In2Sc5N7 [R-3m, no. 166], (0001) biaxial strain, ε = +2.25% by DFT-PBE -> average volume per atom 12 Å³ per atom
In2SeS [P2/m, no. 10] by MACE-MPA-0+D3(BJ) (machine-learned potential) -> average volume per atom 25 Å³ per atom
Ge3Si3N8 [P-6, no. 174], external pressure of 10 GPa by DFT-PBE -> average volume per atom 11 Å³ per atom
GaAlAs2 [P3m1] by PET-OMAD-S+D3(BJ) (machine-learned potential) -> average volume per atom 22 Å³ per atom
MoWSTe3 [P3m1, no. 156], (0001) biaxial strain, ε = -2% by rev-vdW-DF2 -> average volume per atom 23 Å³ per atom
Cu2Ru4Ta3Ti3 [P-3m1, no. 164], (0001) biaxial strain, ε = -2.4% by PET-OMAD-S (machine-learned potential) -> average volume per atom 14 Å³ per atom
beta-trisilicon tetranitride [P63/m, no. 176], (0001) biaxial strain, ε = +0.8% by PET-OMAD-S (machine-learned potential) -> average volume per atom 11 Å³ per atom; vs experimental value: unstrained Si3N4 (P63/m): volume 10.39 Å³/atom (200 K, diffraction)
SnCu4FeLa [Pnma, no. 62] by DFT-PBE -> average volume per atom 17 Å³ per atom
Cu2Al3Ir [P4mm, no. 99], external pressure of 1.5 GPa by PET-OMat-S (machine-learned potential) -> average volume per atom 14 Å³ per atom
Ni2AsSb [P-6m2, no. 187], external pressure of 8 GPa by PBE+D2 -> average volume per atom 15 Å³ per atom
bcc elemental tantalum by DFT (LDA) -> average volume per atom 17 Å³ per atom; vs experimental value: volume 18.06 Å³/atom (diffraction)
GePb3 [P-4m2, no. 115], external pressure of 1 GPa by PET-OMAD-S (machine-learned potential) -> average volume per atom 35 Å³ per atom
monoclinic hafnium(IV) oxide by DFT-PBEsol -> average volume per atom 11 Å³ per atom; vs experimental value: volume 11.53 Å³/atom (diffraction)
Mo2HfWS8 [P-6m2, no. 187] by rev-vdW-DF2 -> average volume per atom 19 Å³ per atom
WTa2Ge6 [C222, no. 21], uniaxially strained by -1.5% along [100] by DFT-PBE -> average volume per atom 16 Å³ per atom
Sn3CaSr2O9 [P4/mmm, no. 123], external pressure of 4.5 GPa by rigid-ion Morse (force field) -> average volume per atom 13 Å³ per atom
ZnMgF4 [I41/amd, no. 141] by DFT-PBE -> average volume per atom 11 Å³ per atom
Al8AgNiIr2 [C222, no. 21] by DFT-PBEsol -> average volume per atom 16 Å³ per atom
Hf2P3I3 [Pm, no. 6], (001) biaxial strain, ε = +1% by rev-vdW-DF2 -> average volume per atom 31 Å³ per atom
zirconium titanate [P21/m, no. 11] by DFT-PBEsol -> average volume per atom 11 Å³ per atom
WS3 [Pm-3m] by DFT-r2SCAN -> average volume per atom 25 Å³ per atom
HfGeSi2O8 [I-4m2, no. 119] by DFT-PBEsol -> average volume per atom 10 Å³ per atom
Ga2NAs [P3m1, no. 156], (0001) biaxial strain, ε = +2.4% by PET-MAD-S 1.6 (machine-learned potential) -> average volume per atom 17 Å³ per atom
Hf2ZrO6 [C222, no. 21], external pressure of 1.5 GPa by DFT-r2SCAN -> average volume per atom 24 Å³ per atom
Ti3HfO8 [C2/m, no. 12], (001) biaxial strain, ε = +3.6% by DFT-PBE -> average volume per atom 12 Å³ per atom
PbHfO2S [P4/mmm] by rev-vdW-DF2 -> average volume per atom 17 Å³ per atom
MgNi [Pm-3m, no. 221] by DFT-PBEsol -> average volume per atom 14 Å³ per atom
Cd5Se4Te [I-4m2, no. 119] by DFT-PBEsol -> average volume per atom 29 Å³ per atom
MoW2TaS8 [P3m1, no. 156], uniaxially strained by -1.5% along [1-100] by PBE+D3(BJ) -> average volume per atom 18 Å³ per atom
tetragonal tungstia [P4/nmm, no. 129] by CHGNet 0.3.0 (machine-learned potential) -> average volume per atom 14 Å³ per atom; vs experimental value: volume 13.83 Å³/atom (diffraction)
rhodochrosite (MnCO3) [R-3c], -1% biaxial strain in the (10-10) plane by DFT-PBEsol -> average volume per atom 10 Å³ per atom; vs experimental value: unstrained MnCO3 (R-3c): volume 10.29 Å³/atom (295 K, diffraction)
Sn2GeSiN4 [Pmc21, no. 26] by PET-OMAD-S (machine-learned potential) -> average volume per atom 13 Å³ per atom